Simulation summary

Q: What does r²SCAN give for Ag2TaNbS4 (P-6m2)?
A: The density is 6.75 g/cm³, the cohesive energy is 4.91 eV/atom and the states at Fermi level is 0.11 per eV per atom.

Q: What does r2SCAN linear response, Monte Carlo give for RbRuSe2 (C2/c)?
A: The Néel temperature by linear response is 244 K.

Task: estimate the r²SCAN result for CaBe₂N₂ (calcium beryllium nitride) (I4/mcm, tetragonal).
Answer: bulk modulus 121 GPa, shear modulus 70 GPa and Young's modulus 176 GPa

Q: What does r²SCAN give for CoScTe (cobalt scandium telluride) (P6₃mc, hexagonal)?
A: The volume is 17.8 Å³ per atom.

Task: estimate the r2SCAN+rVV10 result for B₉ClO₁₃ (C2, monoclinic).
Answer: shear modulus 33 GPa and Young's modulus 78 GPa

Q: What does HSEsol give for BrCl₃Ge₂Y₄ (Pm, monoclinic)?
A: The calculated least direct gap is 0.46 eV, the density is 4.13 g/cm³ and the energy above competing phases is 0 meV/atom.

Q: What does r2SCAN+rVV10 give for Al₂AsO₆Tl (P-3, trigonal)?
A: The shear modulus is 39 GPa and the Young's modulus is 94.7 GPa.

Q: What does HSE give for BrClHg (P2₁2₁2₁, orthorhombic)?
A: The calculated least direct gap is 3.47 eV.

Q: What does r²SCAN give for TiCo₂Ni intermetallic (P4/mmm, tetragonal)?
A: The volume is 11.6 Å³ per atom.

Q: What does r2SCAN+D3 give for demicheleite-(Cl) (BiClS) (Pnma, orthorhombic)?
A: The volume is 25.8 Å³ per atom.
Experimentally, it has a volume of 25.79 Å³/atom (diffraction).

Q: What does r²SCAN give for CN₃U₄ (Pm-3m, cubic)?
A: The magnetic moment is 0.00 μB per atom.

Task: estimate the r2SCAN+U result for CrVO₄ (chromium vanadium oxide) (Pnc2, orthorhombic).
Answer: magnetic moment 0.50 μB per atom

Task: estimate the HSE result for LuCu₅S₄ (lutetium copper sulfide) (C2/c, monoclinic).
Answer: calculated least direct gap 2.40 eV

Task: estimate the r2SCAN+U result for Sm₂MnMoO₆ (samarium manganese molybdenum oxide) (P2₁/c, monoclinic).
Answer: density 7.21 g/cm³ and energy above competing phases 14 meV/atom

Q: What does r2SCAN+U give for Mn3VF8 (P-31m)?
A: The calculated least direct gap is 2.40 eV.

Q: What does r²SCAN give for W₅MoC₆ (tungsten molybdenum carbide) (P-62m, hexagonal)?
A: The formation energy is -0.17 eV per atom.